First-principles data

Task: estimate the DFT (r2SCAN) result for a (001)-oriented surface of tetragonal ScMnPt6 in P4/mmm.
Answer: surface energy 2.0 J/m2

Task: estimate the DFT (r2SCAN) result for rhombohedral Mg3HfCu8 in R3m.
Answer: formation energy -0.1 eV/atom

Task: estimate the PBE0 result for monoclinic CaTi2F10 in C2/m.
Answer: volume 17 Å³/atom

Q: What does DFT (r2SCAN) give for monoclinic In2V2O7 in C2/m?
A: The swelling on filling with Li is 4.0 %, the mean voltage on filling with Li is 1.33 V, the mean binding energy of Li in the voids is 1.33 eV, the Li atoms taken up per formula unit is 2 and the energy above rivals once filled with Li is 178 meV per atom.

Q: What does band alignment (HSE06, as a correction to r2SCAN+rVV10) give for the (10-1) surface of K2NaBP2 in C2/m (remark: about 0.6 eV less on a face of like energy)?
A: The margin for making oxygen at pH 7 by HSE06 is -1.75 eV and the limiting margin for splitting neutral water by HSE06 at the most stable face is -1.75 eV.

Q: What does DFT (r2SCAN) give for tetragonal ScTi3As2 in I4mm?
A: The formation energy is -1.0 eV/atom.

Q: What does r2SCAN+rVV10 give for tetragonal MgInAlTe4 in I-4?
A: The magnetic moment is 0.0 μB/atom.

Task: estimate the DFT (r2SCAN) result for a (221)-oriented surface of orthorhombic triniobium aluminide in Cmcm.
Answer: work function 4.4 eV

Q: What does r2SCANh give for tetragonal Ag8Zn15Al8SnO32 in I-4?
A: The volume is 12 Å³/atom.

Task: estimate the r2SCAN+U result for a neutral Mo vacancy (V(Mo)) in monoclinic Y5Mo2O12 in C2.
Answer: change of the net moment by a vacancy -2 μB

Q: What does DFT (r2SCAN) give for a (10-2)-oriented surface of monoclinic K6Ti2O7 in P2_1/c?
A: The ionization potential is 3.9 eV.

Task: estimate the DFT (r2SCAN) result for orthorhombic MnIr3Al4 in Pmmm.
Answer: root-mean-square Fermi velocity 5.40 10⁵ m/s, plasma frequency along a 5.14 eV, plasma frequency along b 4.24 eV and plasma frequency along c 3.30 eV

Task: estimate the HSEsol result for orthorhombic K2BiCl5 in Pnma.
Answer: calculated band gap 4.4 eV

Task: estimate the DFT (r2SCAN) result for a (001)-oriented surface of orthorhombic MnFe4Si3 in Amm2 (slab: large).
Answer: adsorption energy of COOH by r2SCAN -1.24 eV, adsorption energy of HCOO by r2SCAN -1.56 eV and adsorption energy of COOH less that of HCOO by r2SCAN 0.318 eV

Task: estimate the r2SCAN+U result for a neutral O vacancy (V(O)) in cubic Ca3Co2Ge3O12 in Ia-3d.
Answer: change of the net moment by a vacancy 2 μB

Q: What does r2SCAN+rVV10 give for MnP-type zirconium monotelluride in Pnma?
A: The volume is 24 Å³/atom.
Experiment gives it a volume of 24.20 Å³/atom (293 K, diffraction).

Q: What does DFT (r2SCAN) give for ZrSnO4 in Cmmm?
A: The density is 6.07 g/cm³ and the energy above competing phases is 41 meV/atom.

Q: What does the study of a defect (r2SCAN, against HSE06's band edges, with one trapped carrier's self-interaction removed) give for Cd replacing Al (Cd(Al)) in wurtzite aluminium nitride in P6_3mc?
A: The defect's formation energy in mid-gap, under the growth that favours it is 2.85 eV.

Q: What does DFT (r2SCAN) give for ZrMnFe in Cmcm?
A: The density is 7.14 g/cm³, the energy above competing phases is 72 meV/atom, the cohesive energy is 4.64 eV/atom and the states at Fermi level is 0.82 per eV per atom.

Task: estimate the PBEsol, at the ground state's structure result for monoclinic Sr3La4O9 in Cc.
Answer: estimated depth of Ce³⁺'s 5d level below the conduction band 0.49 eV

Task: estimate the HSE06+TS (on r2SCAN+rVV10's structures) result for orthorhombic Te2SO7 in Pmn2_1 (scheme: MBD, parts: layers).
Answer: exfoliation energy in HSE06+TS 40.5 meV/Å²

Task: estimate the hybrid DFT (HSE06) result for rhombohedral CdSnF6 in R-3.
Answer: calculated least direct gap 6.27 eV and calculated band gap with spin-orbit coupling 6.26 eV

Q: What does DFT (PBEsol) give for L12 Pd3Pb (compare: elements)?
A: The volume in PBEsol is 16.45 Å³ per atom and the formation energy in PBEsol is -0.304 eV per atom.
Experimentally, Pd3Pb (Pm-3m) has a volume of 16.16 Å³/atom (diffraction) and a formation enthalpy of -118.4 kJ/mol, or -0.3068 eV/atom (high-temperature direct synthesis calorimetry).

Q: What does r2SCAN+rVV10 give for a (310)-oriented surface of normal spinel zinc iron oxide?
A: The semilocal electron affinity is 4.65 eV and the semilocal ionisation energy is 5.95 eV.